Computed values

HSE06 run on V4Mo5 (space group C2/m), (110) surface, 14.9 Å film finished: calculated band gap = 0.00 eV
r²SCAN run on rhombohedral Li4SrAs2(11-20) (space group No. 166), 6.6 Å thick film finished: calculated band gap = 0.90 eV
HSE06 run on Sc2Te (space group C2/m), (100) surface, 15.0 Å film finished: calculated band gap = 0.00 eV
HSE06 run on monoclinic Nb2Cr3C2 (space group No. 12) finished: calculated band gap = 0.00 eV
HSE03 run on Sb2SSe2 (space group R3m), sheet, 3 layers finished: calculated band gap = 0.26 eV [experimental value: Sb2SSe2 (alloy, Pnma): band gap = 1.25 eV (nanostructure, optical absorption)]
HSE06 run on tetragonal YLuTa2O8 (space group No. 82) finished: calculated band gap = 6.04 eV
mBEEF run on orthorhombic Sc2Ni2Zn(010) (space group No. 71), 10.2 Å thick film finished: calculated band gap = 0.00 eV
r2SCAN+D3(BJ)-ATM run on hexagonal Rh2Sn3(11-20) (space group No. 194), 8.3 Å thick film finished: calculated band gap = 0.00 eV
HSE06 run on trigonal La2Pd6Sn(10-11) (space group No. 164), 7.7 Å thick film finished: calculated band gap = 0.00 eV
HSE06 run on KNO2 (space group P21/c), (001) surface, 6.7 Å film finished: calculated band gap = 4.72 eV
HSE06 run on tetragonal Ti3RuPd4 (space group No. 123) finished: calculated band gap = 0.00 eV
HSE06 run on Ti5GeSb2 (space group I4/mcm), (101) surface, 6.9 Å film finished: calculated band gap = 0.00 eV
PBEsol run on MgZrAg, (110) thin film, around 12 Å in thickness, indices relative to the ordered structure's axes, outermost Ag exchanged for Au finished: calculated band gap = 0.00 eV
HSE06 run on Y5RhAu4 (space group P4/mmm), (110) surface, 9.9 Å film finished: calculated band gap = 0.00 eV
PBEsol run on orthorhombic Mo2RhCo (space group No. 47) finished: calculated band gap = 0.00 eV
r²SCAN run on tetragonal MoCo8(001) (space group No. 139), 3.5 Å thick film (remark: doubtful: the cell isn't fully relaxed) finished: calculated band gap = 0.00 eV